Simulation summary

Cd₂SnZnO₄ (Amm2, orthorhombic), P = 6 GPa by DFT-PBEsol => calculated energy band gap 0.0 eV
Cd₄Hg₄S₇Se (Pm, monoclinic) by RPBE => calculated energy band gap 0.4 eV
PbRuO3Se (Amm2), on the lattice of PbRuO3S by DFT-PBEsol => calculated energy band gap 0.0 eV
BaMnAsCl (Cm, monoclinic) by DFT-HSE06 => calculated energy band gap 1.7 eV
In2SeS (P3m1), P3m1 order with 33% unlike pairs by HSE06@PBE => calculated energy band gap 1.1 eV
MgSn₅O₆ (Cm, monoclinic) by HSE06@PBE => calculated energy band gap 1.2 eV
InGa2N3 (Cmc21), -1.5% uniaxial strain along [100] by DFT-PBEsol => calculated energy band gap 0.8 eV
α-PtO₂ (P6₃mc, hexagonal) by PBE+D3(BJ) => calculated energy band gap 1.3 eV; vs measured: PtO2 (P-3m1): band gap = 1.8 eV (nanostructure, quoted from Jin et al.)
KCuTiN₂ (P4̄m2, tetragonal), under biaxial strain of +1% in the (001) plane by LDA (VWN) => calculated energy band gap 0.9 eV
ScF3 (P-3m1) by DFT-HSE06 => calculated energy band gap 8.2 eV
MgCdTe₂ (Pmn2₁, orthorhombic) by DFT-PBE => calculated energy band gap 1.3 eV
Zr₃Mn₃Sn₂ (P6̄m2, hexagonal) by revTPSS => calculated energy band gap 0.0 eV
YTaO4 (P-4m2) by HSEsol => calculated energy band gap 3.8 eV; vs measured: YTaO4 (phase not stated): optical gap = 5.1 eV (absorbance spectrum)
Ru₂CuAl₆ (C2/m, monoclinic), P = 2.5 GPa by optB88-vdW => calculated energy band gap 0.0 eV
Li₂TaNbO₆ (R3, rhombohedral) by HSE06@PBE => calculated energy band gap 5.5 eV
Mo4SeS7 (Cm), +2.25% biaxial strain in the (001) plane by HSE06@PBE => calculated energy band gap 1.3 eV
InSbTe₃, ultrathin sheet, +1.6% equibiaxial in-plane strain by MS2 => calculated energy band gap 0.5 eV
cubic BaZrO₃, +4.5% biaxial strain parallel to (001), zero out-of-plane strain by GW (G0W0@PBE) => calculated energy band gap 4.2 eV; vs measured: unstrained BaZrO3 (cubic perovskite, Pm-3m): band gap = 5.3 eV
HfVTi₂O₈ (Cmm2, orthorhombic), under biaxial strain of -1% in the (100) plane by DFT-PBEsol => calculated energy band gap 0.0 eV
NiCoB₂ (P2₁/m, monoclinic), ε_[100] = -1%, uniaxial by vdW-DF => calculated energy band gap 0.0 eV
zinc-blende HfC (F-43m), at 8 GPa by DFT-PBEsol => calculated energy band gap 0.2 eV
Sb₂OS₂, ultrathin sheet, +4.8% in-plane uniaxial strain perpendicular to the shortest lattice vector by PBEsol+D3 => calculated energy band gap 1.9 eV
MgSc2C2 (P-6m2), +1% biaxial strain in the (0001) plane, other dimensions held by DFT-HSE06 => calculated energy band gap 0.7 eV
LiBiO₂ (P4mm, tetragonal), +4.5% biaxial strain parallel to (100), zero out-of-plane strain by GW (G0W0@PBE) => calculated energy band gap 2.1 eV
Ba₂SrHfTi₂O₉ (Cmmm, orthorhombic), under biaxial strain of -2% in the (001) plane by DFT (LDA) => calculated energy band gap 2.0 eV
Nb₃B₄ (Immm, orthorhombic) by WC => calculated energy band gap 0.0 eV; vs measured: band gap = 0 eV (metallic, no gap)
Sr2ZrTiO6 (I4/m) by optB88-vdW => calculated energy band gap 2.8 eV
MgZnO2 (P3m1), +2% biaxial strain in the (0001) plane by PBE0@PBE => calculated energy band gap 4.1 eV; vs measured: MgZnO2 (alloy, P63mc): band gap = 4.5 eV (film)
Sr2HfSnO6 (I4/m) by DFT-HSE06 => calculated energy band gap 6.0 eV
Hf3Pt (P63/mmc), at 10 GPa by LDA (VWN) => calculated energy band gap 0.0 eV
fluorite HfO₂ by HSE06@PBE => calculated energy band gap 5.6 eV; vs measured: HfO2 (phase not stated): band gap = 5.8 eV (approximate)
CrSi2-type HfSn₂, under biaxial strain of +2.4% in the (0001) plane by DFT-PBEsol => calculated energy band gap 0.0 eV